Calculated properties

SnGeSi₄ [P3m1], +0.8% strain applied along the [0001] axis by PBEsol+SOC -> DOS near E_F (about ±0.4 eV) 0.106 states/eV per atom
Ga₂Na₂S₃Se [P3m1], pressure: 3 GPa by HSE06+D3(BJ) -> volume 21 Å³ per atom
La2AlGa [Amm2], on the lattice of La2AlSi by DFT-PBEsol (remark: without LO-TO splitting) -> ω_max(Γ) 302 cm-1
SnMg₂SiN₄ [I4̄2m], pressure: 20 GPa by DFT-HSE06 -> calculated electronic band gap 3.4 eV
SnLiNaF₆ [P312] by DFT-PBEsol -> enthalpy of formation -2.7 eV per atom
BaAg2P4 [Fddd] by HSEsol -> calculated electronic band gap 0.3 eV
InScCO [R3̄m] by DFT-HSE06 -> conduction-band effective mass 0.33 m0
SnIn₂Pd₉ [P3̄m1] by DFT-HSE06 -> DOS near E_F (about ±0.4 eV) 0.446 states/eV per atom, maximum zone-centre phonon frequency ω_max of the modelled cell 195.8 cm-1, mixing enthalpy with respect to Pm3̄m Pd₃Sn and Pm3̄m Pd₃In -1.068 meV per atom
Ta₂Li₂SeS₃ [P3m1] by TASK -> conduction-band effective mass 0.53 m0
Na₃Fr₂Br₄Cl [C2/m] by DFT-PBEsol -> calculated electronic band gap 3.8 eV
TiIrPt2 [P4/mmm] by BLYP -> DOS near E_F (about ±0.4 eV) 0.535 states/eV per atom
MgHgZn2S4 [P3m1] by DFT-r2SCAN -> unit-cell edge length a 3.932 Å, unit-cell edge length c 13.05 Å, mass per unit volume 4.598 g/cm^3, average nearest-neighbor distance 2.387 Å
HgSrKSb [F4̄3m] by WC (remark: doubtful) -> conduction-band effective mass 0.19 m0
Pd₃PtSr₂ [R3̄m] by DFT-HSE06 -> DOS near E_F (about ±0.2 eV) 0.301 states/eV per atom
InGa3Sb4 [R3m] by DFT (LDA) -> frequency of the lowest Γ-point optical mode (negative values denote imaginary frequencies) 31.52 cm-1
tungsten disulfide [P6₃mc] by rev-vdW-DF2 -> volume 18 Å³ per atom [experimental value: WS2 (R3m): volume = 17.74 Å³/atom (diffraction)]
Sn₂Pb₃CdSe₆ [Pm], pressure: 3 GPa by DFT-PBEsol -> volume 25 Å³ per atom
AlSb [P42/mnm] by HISS (remark: without LO-TO splitting) -> ω_max(Γ) 344 cm-1 [experimental value: AlSb (F-43m): highest zone-centre phonon = 319 cm⁻¹ (infrared reststrahlen reflectivity)]
Ga₃Co₂Mn [P4/mmm] by HSEsol (remark: doubtful: the cell isn't fully relaxed) -> net magnetization 0.9 Bohr magnetons per atom
hexagonal zirconium monoxide, +1.6% strain applied along the [11̄00] axis by DFT-HSE06 -> frequency of the lowest Γ-point optical mode (negative values denote imaginary frequencies) 194.6 cm-1
ZrHf2S2Se4 [P3m1] by HSE06+D3(BJ) -> calculated direct band gap 1.647 eV, hole conductivity effective mass (directional harmonic mean) 0.275 m0, VRH shear modulus G 32.28 GPa, Hill Young's modulus E_H 77.84 GPa, elastic constant C11 139.5 GPa, elastic constant C12 26.22 GPa
Ti₂N₂O [Cmc2₁] by DFT-PBEsol (remark: doubtful) -> hole conductivity effective mass (directional harmonic mean) 1.929 m0
ordered Sc₀.₅Ga₀.₅N [R3̄m], pressure: 7.5 GPa by GLLB-SC -> calculated direct band gap 4.396 eV
MgZn2S3 [P3m1], +0.5% biaxial strain in the (0001) plane by DFT (LDA) -> volume 20 Å³ per atom